According to r2SCAN+rVV10, Ru₂IrCo₃Ni₂ (space group Pmmm, #47) (+1.5% biaxial strain in the (001) plane) has a D(E) averaged from about 0.2 eV below to about 0.2 eV above EF of 0.858 states/eV per atom, a degree of spin polarisation around EF of 10.95 % and a largest on-site spin moment of 1.952 μ_B.

According to r2SCAN+rVV10, HfTi4S10 (space group P-3m1) (remark: doubtful: it includes the strain energy of another functional's geometry) has a heat of formation of -1.62 eV/atom.

At the HSE06+D3 level, C₄H₅N₃O₂ (space group P1, #1) (at 8 GPa) shows a unit-cell parameter a of 3.397 Å, a cell parameter along the b axis of 5.270 Å, a lattice parameter c of 5.985 Å, a density of 2.035 g cm⁻³, an average nearest-neighbor distance of 1.164 Å and a shortest C–X distance (X in the first shell) of 1.073 Å. Experimentally, C4H5N3O2 (P1) has a = 3.898, b = 5.723, c = 6.267 Å (single crystal, 104.8 K, single-crystal X-ray diffraction, on the paper's own axes).

According to HSE06+D3(BJ), PtPdSe3S (space group Cm) (remark: doubtful: the cells may differ in a second way, such as a distortion that only some of them made, so their differences needn't come from the stated change) has a calculated band-gap energy of 0.41 eV.